Computed values

* FeAlGe (I4mm): r2SCAN+SOC magnetic moment 0.33 μB per atom
* AuAg2 (P-3m1): PET-OMat-S (machine-learned potential) second-order elastic constant C44 20.43 GPa, Poisson's ratio νH in the Hill approximation 0.407, longitudinal wave speed cL in a polycrystal 3.154 km s⁻¹, speed of sound (shear waves, polycrystal) 1.250 km s⁻¹, elastic-constant Debye temperature TD 161.5 K
* half-Heusler BiNiY (F-43m), +2% biaxial strain parallel to (001), zero out-of-plane strain: r²SCAN lowest zone-center optical phonon frequency (negative if imaginary) 133.4 cm-1
* CoRuSc4 (I422): SevenNet-l3i5 (machine-learned potential) average volume per atom 19.7 Å^3/atom
* Bi2MgO4 (C2/m): r²SCAN heat of formation -1.59 eV atom⁻¹
* InS (P6_3/mmc): rev-vdW-DF2 average volume per atom 26.8 Å^3/atom [experiment: InS (Pnnm): volume = 23.29 Å³/atom (diffraction)]
* InZnAsTe (R3m): PBEsol average volume per atom 28.2 Å^3/atom
* ordered Sn1.5Si1.5N4 (C2): HSE06 computed energy band gap 2.78 eV
* Pt7Co3 (C2/m): PBEsol magnetic moment 0.78 μB per atom
* Ir2SrSiGe (I4mm): MACE-MPA-0 (machine-learned potential) second-order elastic constant C44 58.05 GPa, Poisson's ratio νH in the Hill approximation 0.216, longitudinal wave speed cL in a polycrystal 4.059 km s⁻¹, speed of sound (shear waves, polycrystal) 2.443 km s⁻¹, elastic-constant Debye temperature TD 301.4 K
* SnGe4Se3Te2 (I4mm), +2% biaxial strain parallel to (110), zero out-of-plane strain: r²SCAN harmonic mean of the directional hole effective masses 0.141 m₀, strain energy per atom 6.697 meV atom⁻¹, mean in-plane stress σ∥ (positive = tensile) 2.067 GPa
* 2H-CuYO2, +2.4% biaxial strain parallel to (10-10), zero out-of-plane strain: MVS me* 0.72 m₀
* Sc5PdZn4 (P4/mmm): PBEsol (remark: without LO-TO splitting) highest phonon wavenumber at q = 0 (without LO–TO splitting) 249 cm-1
* Be3CdS3Se (Pmm2): r²SCAN heat of formation -0.99 eV atom⁻¹
* Cu4Lu (I4/m): PBEsol density of states N(E) averaged over approximately EF ± 0.2 eV 0.317 states/eV per atom, GH 32.53 GPa, isotropic Young's modulus in the Voigt–Reuss–Hill (VRH) scheme 89.34 GPa, second-order elastic constant C11 172.8 GPa, second-order elastic constant C12 91.14 GPa, second-order elastic constant C13 107.1 GPa
* SnPb4Se5 (R-3m), at p = 4.5 GPa: r²SCAN average volume per atom 27.0 Å^3/atom
* RhVTe (F-43m): RPA@PBEsol (remark: doubtful: it includes the strain energy of another functional's geometry) heat of formation -0.21 eV atom⁻¹
* TiW2Al5 (P4/mmm), +1% uniaxial strain along [110]: PBEsol computed energy band gap 0.00 eV
* Fe8Ta3Mg (R3m): MACE-MPA-0 (machine-learned potential) GH 68.16 GPa, isotropic Young's modulus in the Voigt–Reuss–Hill (VRH) scheme 181.9 GPa, second-order elastic constant C11 283.7 GPa, second-order elastic constant C12 138.0 GPa, second-order elastic constant C13 129.2 GPa, second-order elastic constant C33 284.4 GPa
* SrAg2Te2 (C2/c): PBEsol me* 0.34 m₀
* Ga3InBAs5 (R3m), at p = 6 GPa: SCAN density of states N(E) averaged over approximately EF ± 0.2 eV 0.025 states/eV per atom
* Co3AsO8 (R-3m), at 20 GPa: PBEsol+DMFT maximum PM-phase persistent d-shell moment 0.571 μB, maximum equal-time d-shell moment 1.387 μB, mass enhancement factor 2.012
* GaPt4Y4 (C2/m): PBEsol average volume per atom 21.0 Å^3/atom
* ordered InSb0.5As0.5 (P-4m2), [110] axis strained by +1%, remaining dimensions unchanged: PBEsol strain energy per atom 0.592 meV atom⁻¹, axial stress under uniaxial loading (tensile positive) 0.640 GPa